DFT results

Compound; Space group; Case; Theory; Remark; Calculated minimum direct band gap [eV]; experimental value
rhombohedral CaIn2PbBr6; R3; -1.5% [0001] uniaxial strain; HSE06; -; 3.787; -
Si5C; Imm2; -; GFN1-xTB (tight binding); doubtful: the gap is so narrow that the bands may be crossed or inverted; 0.177; -
monoclinic Sc2Hf2O7; C2/m; -; GW (G0W0@r2SCAN); -; 6.325; -
cubic NbRuAs; F-43m; constrained to the NbRuSb lattice; PBEsol; -; 1.325; -
rhombohedral CdHfN2; R-3m; biaxially strained by -1.6% in the (0001) plane; PBEsol; -; 2.154; -
trigonal BeZn3Te4; P3m1; -; HSE06; -; 2.525; -
SrPbCdO2ICl; Cm; -; r2SCAN; -; 3.474; -
PbMgSSe; P-4m2; -; HSE06; -; 1.558; -
tetragonal MgBe2ZnS4; P-42m; biaxially strained by +1% in the (001) plane; evGW0@r2SCAN; -; 4.955; -
monoclinic CsRbYInO4; P2/m; -; HSE06; -; 4.188; -
Al5As3Bi2; R3m; -; r2SCAN+D3(BJ); -; 0.281; -
monoclinic FrAgCu2Se2; C2/m; biaxially strained by +1% in the (010) plane; DD-PBE0; -; 3.131; -
monoclinic Cs2NaGaI4; P2/m; -; PBEsol; -; 2.998; -
anatase titania; -; +1.5% [110] uniaxial strain, lateral dimensions fixed; TASK; -; 3.217; unstrained TiO2 (anatase, I41/amd): smallest direct gap = 3.98 eV (experiment quoted from earlier work)
SrNa6F8; R-3; on the lattice of SrAg6F8; mTASK; -; 10.45; -
orthorhombic Ca2CdSbBi; Cmc21; -; HSE06; -; 0.679; -